Simulation summary

* post-perovskite iron sesquioxide: r2SCAN+U net moment 0.00 μB/atom; vs lab value: Fe2O3 (phase not stated): saturation moment per atom = 0.48 μB (saturation moment at 0 K, printed per Fe atom, ferromagnetic form)
* SSiTe (No. 14): r2SCAN's bands fitted to HSE06's (with spin-orbit coupling) band gap of the bands used, in HSE06 with spin-orbit coupling 2.76 eV
* MoO5Zr (No. 62): r2SCANh calculated least direct gap 3.65 eV, calculated band gap with spin-orbit coupling 3.65 eV, density 4.06 g/cm³, energy above competing phases 86 meV/atom
* NiZr2(103) slab (No. 139): DFT-r2SCAN work function 3.92 eV
* Bi4La2O9 (No. 5): r2SCANh energy of formation -2.06 eV/atom
* Ta5W11 (No. 6): anisotropic Eliashberg theory in r2SCAN superconducting temperature by anisotropic Eliashberg theory in r2SCAN 0.0 K
* CoRu3 (Cmmm), (110) surface: DFT-r2SCAN surface energy 2.42 J/m2
* AuO3Se (No. 2): HSE06+D3 energy of formation -0.35 eV/atom
* LaTe3 (Cmcm): DFT-r2SCAN energy of formation -1.24 eV/atom
* CuO2Rb5S (No. 123): r2SCAN+rVV10 net moment 0.00 μB/atom
* wurtzite-derived zinc silicon nitride(110) slab: DFT-r2SCAN surface energy 2.08 J/m2
* TaMn2Pd9 (P4/mmm): DFT-r2SCAN energy of formation -0.43 eV/atom
* InNa3S3 (No. 15): HSE06 with spin-orbit coupling where it matters, averaged at 300 K, over all directions mean hole mass in HSE06 2.48 mₑ
* ordered Cd0.8Zn0.2S(11-23) slab (No. 160): r2SCAN+rVV10 (remark: may be polar) surface energy 0.68 J/m2
* Ag2O11Ta4 (No. 167), temperature: 300, grain: 20, mass of: Ag, mass: 4.0: Boltzmann equation in r2SCAN, with Ag's mass set to 4 mean lattice thermal conductivity at 300 K by the Boltzmann equation in r2SCAN, with one element's mass changed 1.69 W/(m K), lattice thermal conductivity in its best direction at 300 K by the Boltzmann equation in r2SCAN, with one element's mass changed 2.27 W/(m K), lattice thermal conductivity in its worst direction at 300 K by the Boltzmann equation in r2SCAN, with one element's mass changed 1.40 W/(m K), ratio of the best direction's lattice thermal conductivity to the worst's at 300 K by the Boltzmann equation in r2SCAN, with one element's mass changed 1.63, mean lattice thermal conductivity with one isotope of each element at 300 K by the Boltzmann equation in r2SCAN, with one element's mass changed 1.69 W/(m K), mean width of the phonons, as a share of their frequency, at 300 K by the Boltzmann equation in r2SCAN, with one element's mass changed 7.00 %
* TaV3 (Fm-3m), (210) surface: DFT-PBEsol surface energy 2.76 J/m2
* holmium monotelluride (No. 221): r2SCAN+rVV10 volume 26.2 Å³/atom; vs lab value: HoTe (Fm-3m): volume = 27.98 Å³/atom (diffraction)
* PdCu5Al2 (P4/mmm): DFT-r2SCAN shear modulus 48 GPa, Young's modulus 132 GPa
* O3SbTl (No. 148): optB86b-vdW density 6.97 g/cm³, energy above competing phases -83 meV/atom
* N2SiTi3 (No. 194): DFT-r2SCAN root-mean-square Fermi velocity 3.33 10⁵ m/s, plasma frequency along a 3.23 eV, plasma frequency along b 3.23 eV, plasma frequency along c 2.99 eV
* GdI6K3 (No. 14): r2SCAN+rVV10 (remark: the magnetic order is undecided) net moment 0.70 μB/atom
* AlB6O18ScSr6 (No. 148): DFT-HSE06 volume 11.8 Å³/atom
* Nb3Si2(221) slab (No. 127): DFT-r2SCAN work function 4.29 eV
* ordered Cd0.2Zn0.8O (No. 36): DFT-r2SCAN net moment 0.00 μB/atom